First-principles data

Crystal  Space group  System  Theory  Remark  Result  lab value
Ta3Co7RuAl  P3m1  -  HSEsol  -  density of states within about 0.4 eV of the Fermi level 0.442 states/eV per atom; spin polarisation near the Fermi level -9.30 %; largest spin moment on one atom 2.113 μB  -
WPdNi2Ge2  P4mm  -  LDA  -  density of states within about 0.2 eV of the Fermi level 0.765 states/eV per atom  -
Cs2 Hf1 O3  Cmcm  -  r2SCAN+D3(BJ)  -  static dielectric constant 11.8  -
F6 Ti1 Zn1  Fm-3m  at 4 GPa  LC-ωPBE  -  calculated smallest direct gap 12.25 eV  -
Cd3 Hg2 S4 Se1  Imm2  -  r²SCAN  -  density of states within about 0.2 eV of the Fermi level 0.284 states/eV per atom  -
Ba1 O3 Ta1  Pm-3m  -  r²SCAN  -  bulk modulus 196 GPa  -
Cd4 Mg3 S2 Se5  R3m  -  PBEsol+D3  doubtful: it includes the strain energy of another functional's geometry  formation energy -0.95 eV/atom  -
Ba1 Hg1 K1 Sb1  F-43m  -  MACE-MPA-0+D3(BJ) (machine-learned potential)  -  volume 34.4 Å³/atom  -
C2H6Hg  P21/c  at 1.5 GPa  PBEsol+D3(BJ)  -  hole mass (harmonic mean over directions) 1.408 m_e  -
SrAgTeCl  P4/nmm  -  GGA-PBEsol  -  mean electron effective mass 0.21 m_e  -
Cd1 Pb2 Sn1 Te4  P2/m  -  r²SCAN  -  formation energy -0.41 eV/atom  -
Hf1 Ir1 Si1  P-62m  -  MACE-MPA-0 (machine-learned potential)  -  lowest optical phonon at the zone centre (negative if imaginary) 64.12 cm⁻¹  -
Ca1 Ga4 O7  C2/c  +1.5% uniaxial strain along [010], other dimensions held  DD-r2SCANH  -  calculated band gap 5.81 eV  -
Ag1 Al4 Ni3  P-4m2  -0.8% uniaxial strain along [001]  EAM (force field)  -  volume 14.9 Å³/atom  -
HfV2N2  Immm  -  PET-OMAD-S (machine-learned potential)  -  shear modulus (Hill average) 112.5 GPa; Young's modulus (Hill average) 285.8 GPa; Poisson's ratio (Hill average) 0.270; longitudinal speed of sound in a polycrystal 6.301 km/s; transverse speed of sound in a polycrystal 3.535 km/s; elastic Debye temperature 520.8 K  -
Cs2 Ir1 O6 Rb1  Fm-3m  -  MS2  -  calculated band gap 0.65 eV  -
Ca2 Rh1  Fm-3m  -  OFR2  -  density of states within about 0.2 eV of the Fermi level 0.784 states/eV per atom; mean Fermi velocity 3.938 10⁵ m/s  -
C8H10N2O6  P1  at 1.5 GPa  HSE06+D3  -  lattice constant a 4.772 Å; lattice constant b 5.162 Å; lattice constant c 9.321 Å; density 1.743 g/cm³; mean distance to the nearest neighbour 1.101 Å; shortest distance from C to its first shell of neighbours 1.079 Å  C8H10N2O6 (P1): a = 4.918, b = 5.49, c = 9.532 Å (293 K, X-ray diffraction, on the paper's own axes)
dhcp Al  -  -  EAM (force field)  -  volume 16.7 Å³/atom  Al (Fm-3m): volume 16.41 Å³/atom (diffraction)
Ag2 Co1 Si1 Te4  I-4  -  HSE  not the ground state  net magnetic moment 0.38 μB/atom  -
Ba1 Mn1 O8 Sb2  C2/m  spins parallel  HSE  -  largest spin moment on one atom 2.935 μB  -
Cl10 H6 Pb4 Si4  P-1  at 4.5 GPa  r2SCAN+D3(BJ)  -  mean electron effective mass 0.49 m_e  -
Ge2 La2 O1 Y2  I4/mmm  -  HSE  -  calculated band gap 0.00 eV  -
Be2 Cd2 S1 Se4 Zn1  Cc  P1 order with 58% unlike pairs  PBEsol+D3(BJ)  doubtful: it includes the strain energy of another functional's geometry  energy relative to the Cm order with 42% unlike pairs -0.795 meV/atom  -
Na3SiTe3  C2/m  -  sX-LDA  -  calculated band gap 1.84 eV  -
Ag2 In5  C2/m  -  AM05  -  density of states within about 0.2 eV of the Fermi level 0.399 states/eV per atom  -
B1 Co1  Pnma  -  r²SCAN  -  density of states within about 0.2 eV of the Fermi level 0.191 states/eV per atom  -
Au1 Pd2 Ta1  I4/mmm  -  GGA-PBEsol  -  bulk modulus 232 GPa  -
La1 Li2 S1 Sb1 Te3  Pm  -  PET-OMat-S+D3(BJ) (machine-learned potential)  without LO-TO splitting  highest zone-center phonon frequency 309 cm-1  -
C4H14Br2CoN2O6  P21/c  -  r²SCAN  -  formation energy -0.74 eV/atom  -
Ba1 K2 O4 Pt1  I-4m2  -  r2SCAN+rVV10  doubtful: a missing or small moment may come from starting with too little spin, or none  calculated band gap 0.00 eV  -
Ba1 O6 Ru2 Sr1  Imm2  -  TASK  -  net magnetic moment 0.44 μB/atom  -